Crystal	Symmetry	Case	Method	Remark	Result	measured
AlInPSb	R3m	neutral phosphorus vacancy ($\mathrm{V_{P}}$), 28-atom cell	r²SCAN	-	mean outward shift of the defect site's first shell of neighbours -0.260 Å; largest shift of a host atom 0.555 Å	-
Zr$_2$HfSe$_6$	R$\bar{3}$	2D slab, 1 layer	r2SCAN+D3(BJ)	-	hole mass (harmonic mean over directions) 0.199 m_e	-
orthorhombic TiNiSi	Pnma	(001) surface, 3.5 Å film	DFT-LDA	-	density of states within about 0.2 eV of the Fermi level 1.179 states/eV per atom	-
Si$_2$GeSn	R3m	(11$\bar{2}$0) face, 4.1 Å film, hydrogen-capped	HSE	-	ionization energy 5.39 eV	-
NiAsSe3	C2/m	-	r2SCAN+rVV10	doubtful: it includes the strain energy of another functional's geometry	formation energy -0.12 eV/atom	-
SiC	P6$_3$/mmc	(10$\bar{1}$0) face, 9.9 Å film	non-SCC DFTB (tight binding)	-	surface energy 1.44 J/m2	SiC (phase not stated): mean surface energy 2.8 J/m² (ceramic)
AlZr$_3$	-	film with its surfaces parallel to the (0001) planes, about 10 Å thick, with Hf for the outermost Zr	GGA-PBEsol	-	calculated band gap 0.00 eV	-
ZrGa2-type Al$_2$Ti	-	-	GGA-PBEsol	-	density of states within about 0.2 eV of the Fermi level 0.436 states/eV per atom	-
3R-WS$_2$	R3m	-	r2SCAN+rVV10	doubtful: it includes the strain energy of another functional's geometry	formation energy -0.97 eV/atom	WS2 (P63/mmc): formation enthalpy -259.4 kJ/mol (thermochemical tables)
PtIrSi$_2$	Pmc2$_1$	-	optB88-vdW	-	density of states within about 0.2 eV of the Fermi level 0.148 states/eV per atom	-
PtTe	R$\bar{3}$m	(11$\bar{2}$0) face, 4.0 Å film	PET-MAD-S 1.6 (machine-learned potential)	-	surface energy 0.90 J/m2	-
Sc$_2$O$_3$	R$\bar{3}$c	-	GGA-PBE	-	calculated band gap 4.24 eV	Sc2O3 (cubic, Ia-3): band gap 6.0 eV
InGa2SbAs2	P3m1	(11-20) surface, 6.4 Å film	DFT-LDA	doubtful: it includes the strain energy of another functional's geometry	surface energy 0.69 J/m2	-
K4Cl3Br	R-3m	Ba substituting for K (next to 6 Cl), under +1% of biaxial strain in the (0001) plane ({111} on the underlying cubic axes), 1 in 16	GGA-PBEsol	doubtful	substitution energy 0.81 eV	-
SrNa$_2$GeS$_4$	I$\bar{4}$2m	-	PET-OMAD-S (machine-learned potential)	doubtful: the cell is unstable against strain in DFT	elastic constant C11 65.56 GPa; elastic constant C12 11.90 GPa; elastic constant C13 18.44 GPa; elastic constant C33 58.29 GPa; elastic constant C44 7.05 GPa	-
rock-salt ZrN	Fm-3m	(001) surface, 11.5 Å film	DFT-LDA	-	work function 2.57 eV	ZrN (Fm-3m): work function 3.9 eV
Pt3TeSSe4	Cm	Bi-for-Se substitution (site 1 of 4), 1 in 12	r2SCAN+D3(BJ)	-	density of states within about 0.4 eV of the Fermi level 0.215 states/eV per atom	-
Si$_5$Ge$_4$Sn	R3m	substitutional antimony on the germanium site ($\mathrm{Sb_{Ge}}$) (next to 4 Si), 25% Sb	r²SCAN	-	density of states within about 0.4 eV of the Fermi level 0.335 states/eV per atom	-
Bi$_2$O$_2$Se	I4/mmm	-	LAK	-	calculated smallest direct gap 1.901 eV	-
TiGe2O6	C2	-	GGA-PBE	-	static dielectric constant 6.7	-
BiSnSbTe$_4$	R3m	-	DFT-LDA	doubtful: the gap is so narrow that the bands may be crossed or inverted	calculated band gap 0.11 eV	-
monoclinic KO3Cl	P21/m	neutral Cl vacancy, 40-atom cell	HSE06+D3(BJ)	-	calculated gap between filled and empty levels 3.521 eV; net spin moment of the cell 1 μB; largest spin moment on one atom 0.378 μB	-
SnGeSi	Cm	(010) face, 4.2 Å film, hydrogen-capped	revPBE+D3(BJ)	-	ionization energy 4.98 eV	-
PaNa$_3$F$_8$	I4/mmm	substitutional oxygen on the fluorine site ($\mathrm{O_{F}}$), 12.5% O	HSE	-	calculated gap between filled and empty levels 3.155 eV; net spin moment of the cell 1 μB; largest spin moment on one atom 0.735 μB	-
In$_2$TlP$_3$	P3m1	(11$\bar{2}$0) face, 4.2 Å film	GGA-PBEsol	-	calculated band gap 1.55 eV	-
beta-Si$_3$N$_4$	-	substitutional oxygen on the nitrogen site ($\mathrm{O_{N}}$) (site 2 of 2), 1 in 16	GGA-PBE	-	lattice constant a 7.711 Å; lattice constant c 2.948 Å; mean distance from the doped site to its 3 nearest neighbours 1.830 Å; change in volume per atom 1.114 %	-
bcc Fe	-	(110) face, 9.9 Å film	GGA-PBE	-	net magnetic moment 2.28 μB/atom	-
Ni$_2$CoS$_4$	I4$_1$/amd	neutral cobalt self-interstitial ($\mathrm{Co_{i}}$), 28-atom cell	GGA-PBEsol	-	density of states within about 0.4 eV of the Fermi level 0.520 states/eV per atom	-
1T-HfSe2	P-3m1	-	PET-OMat-S+D3(BJ) (machine-learned potential)	-	volume 24.3 Å³/atom	-
FePd	R-3m	-	MEAM (force field)	-	volume 13.7 Å³/atom	-
hcp Pd	P63/mmc	(0001) surface, 9.1 Å film	optB86b-vdW	-	density of states within about 0.2 eV of the Fermi level 2.284 states/eV per atom	-
CuPt-ordered GaInSb$_2$	-	(11$\bar{2}$0) face, 4.5 Å film	r²SCAN	-	ionization energy 5.05 eV	-